Calculated properties

When Hg5S4Te (I-4m2) ((100) biaxial strain, ε = +1%) is calculated with DFT (r2SCAN), the computed band gap is 0.00 eV.
When BaSrCoO3 (Imm2) (pressure: 3 GPa) is calculated with DFT-PBE, the density of states within about 0.2 eV of the Fermi level is 0.699 states/eV per atom, the spin polarisation near the Fermi level is -83.21 % and the largest spin moment on one atom is 1.311 μB.
We ran PET-MAD-S 1.6 (machine-learned potential) on CdZnSSe (P3m1) (under uniaxial strain of -3.6% in the [0001] direction) and found that its energy relative to the unstrained cell is 8.172 meV/atom and its uniaxial stress, positive in tension is -2.930 GPa.
When SrFe2P4O14 (P-1) (FM) is calculated with DFT-PBE, the largest spin moment on one atom is 4.670 μB.
We ran PET-MAD-S 1.6 (machine-learned potential) on GeTeO4 (Cmmm) (pressure: 20 GPa) and found that its volume is 10.9 Å³ per atom.
When cubic strontium hafnium oxide is calculated with DFT (r2SCAN) (remark: doubtful), the hole mass (harmonic mean over directions) is 1.288 m_e.
When GaAlSe3 (C2/m) is calculated with DFT (r2SCAN), the computed band gap is 0.59 eV.
We ran PBE+D3(BJ) on CdHgI4 (P-4m2) and found that its lattice constant a is 4.401 Å, its lattice constant c is 12.47 Å, its density is 5.641 g/cm³, its mean distance to the nearest neighbour is 2.826 Å, its shortest distance from Hg to its first shell of neighbours is 2.836 Å and its longest distance from Hg to its first shell of neighbours is 2.836 Å.
We ran DFT-PBEsol on Sc2Ga (P6_3/mmc) and found that its volume is 19.7 Å³ per atom.
We ran WC on NbMoN2 (P-3m1) (pressure: 15 GPa) and found that its volume is 9.9 Å³ per atom.
When fluorite-type plumbous fluoride is calculated with DFT (LDA), the computed smallest direct gap is 4.345 eV. Experiment gives PbF2 (Fm-3m) a band gap of 5.0 eV (cubic).
When RuNbO4 (Cmmm) is calculated with DFT-PBE, the density of states within about 0.2 eV of the Fermi level is 0.570 states/eV per atom, the spin polarisation near the Fermi level is -44.65 % and the largest spin moment on one atom is 0.799 μB.
When La2FeVS6 (Fm-3m) is calculated with PW91, the density of states within about 0.2 eV of the Fermi level is 0.835 states/eV per atom, the spin polarisation near the Fermi level is 12.08 % and the largest spin moment on one atom is 2.359 μB.
When Cu2FeSnS4 (I-42m) (+1.5% uniaxial strain along [110]) is calculated with PET-OMat-S (machine-learned potential), the volume is 20.1 Å³ per atom. In the lab, unstrained Cu2FeSnS4 (I-42m) shows a volume of 19.91 Å³/atom (diffraction).
When HfZrTi2Si8 (Cm) ((001) biaxial strain, ε = +2.4%) is calculated with DFT-PBE, the longest distance from Si to its first shell of neighbours is 3.117 Å and the strain normal to the (001) plane is -1.695 %.
We ran DFT (LDA) on LaB6 (lanthanum hexaboride) (Pm-3m) and found that its volume is 9.9 Å³ per atom. Measurements on it find a volume of 10.26 Å³/atom (diffraction).
When PbSnSeTe (P4/mmm) (+1.2% shear deformation between [110] and [001]) is calculated with PET-MAD-S 1.6 (machine-learned potential), the energy relative to the unstrained cell is 0.129 meV/atom and the shear stress is 0.122 GPa.
We ran DFT-PBEsol on a freestanding sheet of GeBiGaTe4 and found that its density of states within about 0.2 eV of the Fermi level is 0.379 states/eV per atom.
When Zn2HfGeO6 (R3) is calculated with SevenNet-l3i5 (machine-learned potential), the lowest optical phonon at the zone centre (negative if imaginary) is 74.35 cm⁻¹.
When K3CrF7 (P4/mbm) (FM) is calculated with DFT-PBEsol, the net magnetic moment is 0.18 μB per atom.
We ran DFT (r2SCAN) on Sc2TiAlO6 (P4/mmm) (remark: doubtful: it includes the strain energy of another functional's geometry) and found that its formation energy is -3.05 eV per atom.
We ran DFT-PBEsol on WMo3 (C2/m) (-1.5% biaxial strain in the (010) plane) and found that its computed band gap is 0.00 eV.
When B2NP (P-6m2) is calculated with DFT (LDA) (remark: doubtful), the shear modulus (Hill average) is 50.25 GPa, the Young's modulus (Hill average) is 128.2 GPa, the elastic constant C11 is 480.6 GPa, the elastic constant C12 is 223.0 GPa, the elastic constant C13 is 1.24 GPa and the elastic constant C33 is 32.34 GPa.
When Zn2InAlO5 (P6_3/mmc) (under biaxial strain of +2% in the (0001) plane, other dimensions fixed) is calculated with DFT-PBEsol (remark: without LO-TO splitting), the highest zone-center phonon frequency is 706 cm⁻¹.
We ran DFT-PBE on NiCoF2Cl2 (Cmmm) (remark: doubtful: the gap is so narrow that the bands may be inverted) and found that its mean electron effective mass is 3.82 electron masses.
When ZrTi2FeNi2 (P21/m) (+2% biaxial strain in the (001) plane) is calculated with DFT-PBEsol, the density of states within about 0.4 eV of the Fermi level is 0.800 states/eV per atom, the energy relative to the unstrained cell is 7.266 meV/atom and the mean in-plane stress, positive in tension is 4.165 GPa.
We ran PBE+D3(BJ) on PbHg2ZnTe4 (Aem2) (remark: doubtful) and found that its mean electron effective mass is 0.24 electron masses.
We ran GW (G₀W₀@PBE) on Ga2AlAs3 (I-4m2) and found that its computed smallest direct gap is 1.711 eV.
We ran DFT-PBEsol on antiperovskite MgCo3C (Pm-3m) and found that its volume is 10.4 Å³ per atom.
We ran SevenNet-l3i5 (machine-learned potential) on SiGe9 (Imm2) (remark: without LO-TO splitting) and found that its highest zone-center phonon frequency is 335 cm⁻¹.
When GeSi7 (R3m) is calculated with DFT-PBEsol (remark: without LO-TO splitting), the highest zone-center phonon frequency is 500 cm⁻¹.
We ran DFT-PBEsol on CdZnO2 (R3m) and found that its formation energy is -1.19 eV per atom.